When ScTiNi2Sn2 (R3m) is calculated with r2SCAN+rVV10, the energy width of the hyperbolic regime is 0.00 eV, the CIELAB chroma is 1, the CIELAB L* is 75, the CIELAB red–green component is -1, the b* value is 0.0 and the lowest principal plasma energy is 2.15 eV.

We ran DFT-r2SCAN on ZrF4 (P42/m) and found that its shear modulus G is 58 GPa and its E is 148 GPa.

When Cu11V6O26 (P-1) is calculated with r2SCAN+U, at 300 K with vibrations, the r2SCAN+U volume at 300 K including vibrational effects is 11.61 Å³/atom. When Cu11V6O26 (P-1) is measured, the volume is 11.49 Å³/atom (diffraction).

We ran Meep, on r2SCAN on BaCu2Sb2 (P4/nmm) and found that its wire-grid polarizer extinction ratio at 365 nm is 28.9 dB and its wire-grid polarizer transmittance at 365 nm is 66 %.

We ran AMSET without the carriers' screening of phonons (r2SCAN's bands fitted to HSE06's, with spin-orbit coupling) on Cd2SeS (R3m) and found that its fraction of electron scattering due to polar phonons in the pure crystal at 900 K is 95 %, its AMSET n-type PF_best/PF_worst at 900 K and the optimal doping for the best axis is 1.0, its n-type PF_max at 900 K (AMSET, best axis) is 4.4 μW/(cm K²), its electrical conductivity σ calculated with AMSET for 10¹⁹ cm⁻³ electron doping at 900 K is 91 S/cm and its AMSET carrier mobility at an n-type doping level of 10¹⁹ cm⁻³ and T = 900 K is 57 cm² V⁻¹ s⁻¹.

We ran DFT-r2SCAN on Sr5Nb4O15 (P-3m1) and found that its mean atomic volume is 13.3 Å³/atom. In experiments on Sr5Nb4O15 (P-3c1), the volume is 13.30 Å³/atom (293 K, diffraction).

We ran DFT-r2SCAN on Ba2Zn2As3 (C2/m) and found that its net spin moment is 0.00 μB per atom.

When (CH3NH3)2CdI4 (Cmce) is calculated with the Bethe-Salpeter equation (on r2SCAN's bands), the Eb^BSE (lowest singlet exciton) is 0.645 eV, the splitting between the lowest singlet and the lowest bright exciton is 142 meV, the energy of the first non-dark singlet exciton relative to the lowest singlet is 142 meV, the total oscillator strength density of the lowest-lying bright exciton is 0.35 per nm³, the first bright exciton's oscillator strength in its most strongly absorbed polarisation is 1.06 per nm³ and the ΔEST is 221.4 meV.

We ran DFT-r2SCAN on Zr3TlS (Cmcm) and found that its median-to-maximum ratio of the plasma frequencies along the three principal axes is 0.65, its solar absorptance αs (flat surface) is 46 %, its visible light transmittance of a film 10 nm thick is 26 %, its −ε′/ε″ (633 nm) is 0.00, its reflectance at 633 nm is 52 % and its polarization contrast in reflectance at 633 nm is 3 points.

We ran DFT-r2SCAN on Rb2Cu2SnTe4 (C2/c) and found that its mean atomic volume is 33.4 Å³/atom.

When Mg2InN (P63/mmc) is calculated with DFT-HSE06, the Λ at κ_cum/κL = 0.5 (HSE06 phonon BTE, 300 K) is 11.7 nm and the 4ph share of the total scattering rate of heat-carrying phonons at 300 K (HSE06 phonon BTE) is 11.7 %.

We ran r2SCAN+rVV10 on GaO (Imm2) and found that its formation energy from the elements is -1.74 eV per atom.

We ran DFT-HSE06 on NaInS2 (R-3m) and found that its calculated band-gap energy is 2.80 eV. In the lab, it shows a band gap of 2.3 eV.

When HfAsTe (Immm) (temperature: 300, mass of: As, mass: 150.0) is calculated with Boltzmann equation in r2SCAN, with As's mass set to 150, the mean fractional linewidth ⟨Γ/ω⟩ at T = 300 K from the phonon BTE (r2SCAN, one element assigned a different mass) is 0.31 %, the off-diagonal share of the phonon thermal conductivity at 300 K from r2SCAN Boltzmann transport with one atomic species assigned a different mass is 0.84 %, the relative weight of four-phonon processes in the scattering of heat-conducting phonons at 300 K after changing the mass of one atomic species (r2SCAN Boltzmann transport) is 10.0 % and the phonon MFP at 50% κL accumulation at 300 K from the r2SCAN BTE with the atomic mass of one element modified is 35.9 nm.

We ran r2SCAN+rVV10 on the Bi3TaO7 (001) surface (P-1) and found that its ionization potential (IP) is 6.01 eV.

We ran DFT-r2SCAN on Sc5Pt4Hg (R-3m) and found that its crystal density is 10.89 g/cm3, its decomposition energy ΔEd (compound minus competing phases) is 27 meV/atom, its cohesive energy per atom is 5.46 eV per atom and its electronic density of states at the Fermi level N(EF) is 0.59 per eV per atom.

We ran phonons alone in r2SCAN, at 300 K on ScCu2Al (Fm-3m) and found that its electron mean free path λ at 300 K (r2SCAN, with any SOC correction) is 10.2 nm and its phonon contribution to the electrical resistivity at 300 K at the r2SCAN level, with any spin-orbit coupling (SOC) correction included is 13.55 micro-ohm cm.

We ran r2SCAN, Reuss's bound at 300 K on Ca3YZn4 (P4/mmm) and found that its BR (300 K, r2SCAN) is 39.4 GPa.

When the HfTi5C3 (111) surface (C2/m) is calculated with DFT-r2SCAN, the surface energy per unit area is 2.49 J/m^2.

We ran DFT-r2SCAN on VAlB (Cmcm) and found that its mean atomic volume is 10.8 Å³/atom.

When Ca2V3O8 (C2/m) is calculated with DFT-r2SCAN (remark: the magnetic order is undecided), the max. atomic moment is 0.80 μB, the volume magnetization μ0M is 0.22 T and the ferromagnetic stabilization energy relative to the lowest competing magnetic order is 1 meV per magnetic atom.

We ran DFT-r2SCAN on the Pt2Bi3Sb (20-1) surface (P21) and found that its work function φ is 4.51 eV.

When NaSc2S3 (P-3m1) (spin-orbit: if heavy) is calculated with linear response in r2SCAN, the λ is 0.36.

We ran DFT-r2SCAN on Cu2MgSiTeS3 (Cm) and found that its lattice contribution to the thermal conductivity at 300 K, maximized over direction (Boltzmann equation, r2SCAN functional) is 4.81 W/m·K.